Calculated properties

DFT-LDA run on FeCoPb (space group P63/mmc) finished: net spin moment = 1.1 Bohr magnetons per atom
SevenNet-0 (machine-learned potential) run on La₂Ti₂HfZrPt₄ (space group C222, No. 21) (remark: doubtful: it relaxed to a cell whose proportions differ from the given one's by over 8%; without LO-TO splitting) finished: highest Γ-point phonon frequency = 210 cm-1
DD-PBE0 run on Lu3O4I (space group P4/mmm) finished: calculated bandgap = 2.9 eV
DFT (r2SCAN) run on YScGe (space group I4/mmm, No. 139) finished: volume = 23 A^3/atom
AM05 run on La₄PtNi₂Pd (space group Pmm2, No. 25) (remark: doubtful: it includes the strain energy of another functional's geometry) finished: enthalpy of formation = -0.6 eV/atom
evGW0@r2SCAN run on C20H20S2 (space group P-1), at 2 GPa finished: calculated bandgap = 4.4 eV
PET-OMat-S (machine-learned potential) run on Mg₂Hg₂ZnSe₅ (space group R3m, No. 160) finished: minimum optical phonon frequency ω_min at the Γ point (imaginary modes negative) = 21.71 cm-1
PET-MAD-S 1.6 (machine-learned potential) run on Ag₃LaAs₂ (space group P3̄m1, No. 164) finished: C44 = 19.90 GPa, ν_H = 0.373, polycrystalline longitudinal sound velocity = 3.563 km s⁻¹, polycrystalline transverse sound velocity = 1.602 km s⁻¹, Debye temperature from elastic constants = 194.8 K
r2SCAN-L run on Co3Ni (space group P-6m2), -0.5% biaxial strain in the (0001) plane finished: calculated bandgap = 0.0 eV
DFT-LDA run on Li₃SbS₄ (space group I4/mmm, No. 139) (remark: doubtful: the average over energy may be far from the value at the Fermi level itself, and can even change the other way) finished: DOS within ~0.2 eV of E_F = 0.540 states/eV per atom
DD-PBE0 run on ScAg3As2O8 (space group C2/m), +1.6% biaxial strain in the (100) plane finished: calculated smallest direct gap = 3.326 eV
DFT (r2SCAN) run on Ag₅Li₃ (space group P4/mmm, No. 123), at a pressure of 6 GPa finished: ΔV/V = -11.78 %
r2SCAN+D3(BJ) run on C₁₂H₁₁Cl₃CoN₆ (space group P1̄, No. 2), at a pressure of 1 GPa finished: volume = 11 A^3/atom [expt.: C12H11Cl3CoN6 (P-1) at ambient pressure: volume = 11.87 Å³/atom (100 K, diffraction)]
DFT (PBEsol) run on CdHgZn₂Te₄ (space group Cm, No. 8) finished: calculated bandgap = 0.4 eV
PBEsol+DMFT run on NbVS2Se2 (space group P-3m1) finished: maximum dynamically screened moment of a d shell in the paramagnetic state = 0.727 μ_B, maximum equal-time d-shell moment = 1.986 μ_B, ratio of the quasiparticle effective mass to the band mass = 1.523
hybrid DFT (HSE06) run on HfW₃C₂N₂ (space group R3̄m, No. 166) finished: DOS within ~0.2 eV of E_F = 0.424 states/eV per atom
DFT (r2SCAN) run on Mo₆C₅ (space group C2/m, No. 12), in the unit cell of Nb₆C₅ finished: DOS within ~0.4 eV of E_F = 0.593 states/eV per atom
PET-MAD-S 1.6 (machine-learned potential) run on Ti₂VNi₃ (space group R3̄m, No. 166), +1% [11̄00] uniaxial strain finished: volume = 13 A^3/atom
DFT (PBEsol) run on Ag₂AuIn₄ (space group C2/m, No. 12) (remark: without LO-TO splitting) finished: highest Γ-point phonon frequency = 162 cm-1
DFT (r2SCAN) run on cubic ZnO₂ finished: volume = 10 A^3/atom
PET-MAD-S 1.6 (machine-learned potential) run on ZrTi₃B₂ (space group P1̄, No. 2), ε_biax = +1.5% in the (100) plane, all other strains zero finished: energy difference ΔE with respect to the unstrained lattice = 5.861 meV atom⁻¹, ⟨σ_∥⟩ (tension positive) = 4.338 GPa
mTASK run on Lu2Pt2O7 (space group Fd-3m), -3.6% biaxial strain in the (111) plane finished: calculated bandgap = 2.1 eV
SOGGA run on Mo₃GaC₂ (space group P6₃/mmc, No. 194) finished: DOS within ~0.4 eV of E_F = 0.648 states/eV per atom
hybrid DFT (HSE06) run on Co₃RuNi₄Si₄ (space group Pm, No. 6) finished: net spin moment = 0.4 Bohr magnetons per atom
DFT (PBEsol) run on Ta4CrW3N4 (space group I4mm), -1.5% biaxial strain in the (001) plane finished: volume = 12 A^3/atom
rev-vdW-DF2 run on Mo₂V₂STe₇ (space group P3m1, No. 156), +0.5% [0001] uniaxial strain finished: volume = 24 A^3/atom
GLLB-SC run on AuCl₃ (space group P2₁/c, No. 14), at a pressure of 8 GPa finished: calculated bandgap = 1.7 eV
DFT-LDA run on Pt₄Co₄Ge (space group I4/mmm, No. 139) finished: K_0 = 246 GPa
SevenNet-l3i5 (machine-learned potential) run on Sc₃RuCoGa₄ (space group P6̄, No. 174) finished: minimum optical phonon frequency ω_min at the Γ point (imaginary modes negative) = 84.37 cm-1
DFT-LDA run on rock-salt MgO finished: volume = 9 A^3/atom [expt.: volume = 9.28 Å³/atom (77 K, diffraction)]
MACE-MPA-0 (machine-learned potential) run on Pb₂CSn (space group Ama2, No. 40) finished: volume = 27 A^3/atom
DFT (PBEsol) run on Pd₆AuCu (space group P4/mmm, No. 123), +2.4% [001] uniaxial strain finished: volume = 15 A^3/atom